DFT results

1. L12 Ni3Fe (Pm-3m), (111) facet, 8.1 Å film: DFT-r2SCAN magnetic moment 1.30 Bohr magnetons per atom
2. VTa2C3 (I4/mmm): DFT (LDA) density of states N(E) averaged over approximately E_F ± 0.4 eV 0.419 states/eV per atom
3. α′-InAg3: PBE+D3(BJ) density of states N(E) averaged over approximately E_F ± 0.2 eV 0.306 states/eV per atom, ⟨v_F⟩ 12.32 10⁵ m/s
4. MnLi2O2 (P-3m1), (0001) facet, 15.7 Å film: MACE-MPA-0 (machine-learned potential) surface energy 0.47 J m⁻²
5. Al2GaN3 (P63mc), neutral V_N (next to 3 Al and 1 Ga), 48-atom cell: DFT-PBEsol (remark: doubtful: the moment doesn't fit the electron count, so bands are partly filled on this k-mesh) calculated largest E_g near the Fermi energy 2.428 eV, calculated ε(lowest unoccupied) − ε(highest occupied) 0.000 eV [experiment: Al2GaN3 (alloy, P63mc): band gap = 4.87 eV (film, optical transmittance and reflectance)]
6. rhombohedral tungsten disulfide, atomically thin sheet, 1 layer: PBE+D3(BJ) CBM depth below vacuum 3.76 eV
7. PtOsO4 (Cmmm), neutral O_i, 24-atom cell, from the pure elements: DFT-PBE E_f 2.57 eV
8. Zn2SeTe (P3m1), (11-20) surface, 4.2 Å film: DFT (LDA) (remark: doubtful: it includes the strain energy of another functional's geometry) surface energy 0.41 J m⁻²
9. AlGaO3 (R-3), (0001) facet, 17.7 Å film: DFT-PBE valence band maximum below the vacuum level 6.68 eV
10. Pt2SSe3 (P3m1), Te substituting for Se (site 1 of 3), 1 in 12: PBE+D3(BJ) density of states N(E) averaged over approximately E_F ± 0.4 eV 0.251 states/eV per atom
11. NiFe5 (Cmmm), (010) facet, 12.1 Å film: SevenNet-l3i5 (machine-learned potential) surface energy 1.87 J m⁻²
12. ZrCuSi2 (P4/nmm), As substituting for Si (4-fold site), 1 in 16: SevenNet-0 (machine-learned potential) ΔE_sub -0.21 eV